crystal; symmetry; system; experimental value; functional; remark; volume [Å³/atom]
Y3CuZn2Al3; P-62m; -; -; DFT (PBEsol); -; 19
MgCu4Al; F-43m; -; -; r2SCAN meta-GGA; -; 13
PdYMgSi2; F222; -; -; DFT (PBEsol); -; 17
InKCl3; R3; (0001)-plane biaxial strain: +0.5%; -; DFT (PBEsol); -; 31
AlOsMoLi; F-43m; (001)-plane biaxial strain: -2.4%; -; PET-OMat-S (machine-learned potential); -; 14
K2Te5; C2/m; -; -; r2SCAN meta-GGA; -; 38
WYN3; Pm; -; -; DFT (PBEsol); -; 15
IrLa2Ca; R3m; under 4 GPa; -; PET-OMat-S (machine-learned potential); -; 33
Au2MgSc; P4/mmm; -; -; PET-OMat-S (machine-learned potential); -; 19
Al2GaP3; Imm2; +1% uniaxial deformation along [100]; -; DFT (PBEsol); -; 20
V2MoC2; R-3m; -; -; DFT (PBEsol); -; 11
CdZn3Ir2Sr2; Pm; -; -; r2SCAN meta-GGA; -; 23
pyrite titanium dioxide; -; -; TiO2 (P42/mnm): volume = 10.39 Å³/atom (300 K, diffraction); r2SCAN+D3(BJ)-ATM; -; 10
bismuth tantalate; I41/a; -; BiTaO4 (Pnna): volume = 13.72 Å³/atom (diffraction); HSE06 hybrid DFT; -; 13
La6As3P; Cm; -; -; r2SCAN+SOC; -; 34
In7N3Sb4; R3; under 4 GPa; -; HISS+SOC; -; 23
IrAsO4; I41md; -; -; rMS-RPBEl; -; 11
ZnCdSi2Sb4; I-4; -; -; SCAN+rVV10; -; 28
SnHf2S6; P-3m1; under 1.5 GPa; -; DFT-LDA; -; 20
AgCaP; P63/mmc; -; AgCaP (P-62m): volume = 19.93 Å³/atom (diffraction); MACE-MPA-0 (machine-learned potential); -; 21
Cu3AsS4; P-43m; (111)-plane biaxial strain: +1%; unstrained Cu3AsS4 (Pmn21): volume = 18.37 Å³/atom (diffraction); r2SCAN+SOC; -; 18
PbNbMg2; C2/m; -; -; DFT (PBEsol); -; 20
Zn2Be; I4/mmm; -; -; PET-OMat-S (machine-learned potential); -; 13
In2Sr4CaBaO2; I4/mmm; -; -; DFT (PBEsol); -; 27
TaPdS2; R-3m; -; -; PET-OMat-S (machine-learned potential); -; 18
Al2In2N3As; Cmm2; -; -; MS1; -; 16
ZnBa3; P4/mmm; -; -; PET-MAD-S 1.6 (machine-learned potential); -; 48
NaAlSe2S; Cm; -; -; DFT (PBEsol); doubtful: it relaxed to a cell whose proportions differ from the given one's by over 8%; 23
tantalum diarsenide; P4/nmm; -; -; r2SCAN meta-GGA; -; 18
Ca3BN3; P4/mmm; -; volume = 14.78 Å³/atom (diffraction); r2SCAN meta-GGA; -; 15
Ta2Si3C4Ge; I-4m2; -3% biaxial strain in the (110) plane; -; HSE06 hybrid DFT; -; 13
In4AlP4As; Imm2; +1.5% biaxial strain in the (010) plane; -; PET-OMAD-S (machine-learned potential); -; 25